Calculated properties

According to B3LYP, triclinic Li₂HAsS₄ in P1 has a computed electronic band gap of 3.41 eV.

At the OFR2 level, trigonal Pb₃SnCd₂Te₆ in P3m1 (remark: doubtful: so small a gap may close between the k-points) shows a computed electronic band gap of 0.03 eV.

At the v2-sregTM level, hexagonal Ni₂Ge in P6₃/mmc (under uniaxial strain of +0.8% in the [112̄0] direction) shows a computed electronic band gap of 0.00 eV.

At the MS1 level, monoclinic ScZr₂NbC₄ in P2/m shows a computed electronic band gap of 0.00 eV.

According to HSE06, trigonal CdTiTeO₆ in P312 has a computed electronic band gap of 3.72 eV.

According to r2SCAN, rhombohedral MnZrO₃ in R3c (biaxially strained by +0.75% in the (0001) plane) has a computed electronic band gap of 2.89 eV.

At the HSE06 level, trigonal Sc₂O₂Se in P3̄m1 (lattice parameters set to Tm₂O₂Se values) shows a computed electronic band gap of 1.82 eV.

According to HSE06, trigonal ordered CaAuAs₀.₅Sb₀.₅ in P3m1 (biaxially strained by +2% in the (0001) plane) has a computed electronic band gap of 0.00 eV.

According to HSE06+D3(BJ), monoclinic CuSnO₂ in C2/m (-4.5% (010) biaxial strain, out-of-plane dimension fixed) has a computed electronic band gap of 1.75 eV.

According to evGW@r2SCAN, tetragonal Li₃BiO₄ in I4/mmm has a computed electronic band gap of 3.17 eV.

At the r2SCAN+D3(BJ) level, tetragonal MnFeSe₂ in P4̄m2 (under uniaxial strain of +3% in the [001] direction) shows a computed electronic band gap of 0.00 eV.

At the sX-LDA level, trigonal Cd₃Be₅S₄Se₄ in P3m1 (pressure: 4 GPa) shows a computed electronic band gap of 1.27 eV.

At the DD-r2SCANH level, monoclinic Bi₂Si₂O₇ in C2/m (+1% (001) biaxial strain, out-of-plane dimension fixed) shows a computed electronic band gap of 4.26 eV.

According to HSE06, trigonal Ag₃AlGa₂S₆ in P31c (under uniaxial strain of +1.6% in the [112̄0] direction) has a computed electronic band gap of 2.03 eV.

According to MS-PBEl, MoRh8 in I4/mmm has a computed electronic band gap of 0.00 eV.

At the rev-vdW-DF2 level, monoclinic Cu₂Ni₃Sn₂ in C2/m shows a computed electronic band gap of 0.00 eV.

According to GW (G0W0 from r2SCAN), monoclinic Ga₃B₂As₄Sb in Cm (lattice parameters set to In₃B₂As₄Sb values) has a computed electronic band gap of 0.76 eV.

According to mTASK, Co6BSnPb in F-43m has a computed electronic band gap of 0.00 eV.

At the HSE06 level, tetragonal Zr₂MnZn in P4/mmm (pressure: 2.5 GPa) shows a computed electronic band gap of 0.00 eV.

At the LDA level, tetragonal PbSi₃C₂Ge₂ in P4̄m2 shows a computed electronic band gap of 0.00 eV.

According to rev-vdW-DF2, hexagonal ordered W₀.₅Mo₀.₅S₂ in P6̄m2 (ordered P6̄m2 structure with 50% unlike-atom pairs) has a computed electronic band gap of 0.88 eV. Experimentally, W0.5Mo0.5S2 (alloy, P63/mmc) has a band gap of 1.4 eV (photoluminescence at ambient conditions).

At the r2SCAN+rVV10 level, orthorhombic YCoIr₄ in Cmmm (pressure: 5 GPa) shows a computed electronic band gap of 0.00 eV.

At the rev-vdW-DF2 level, trigonal ZrVS₂Se₂ in P3̄m1 (biaxially strained by +1% in the (0001) plane) shows a computed electronic band gap of 0.00 eV.

At the HSE06 level, HfGeO4 in I41/a (+6.75% shear strain between [110] and [001]) shows a computed electronic band gap of 6.20 eV.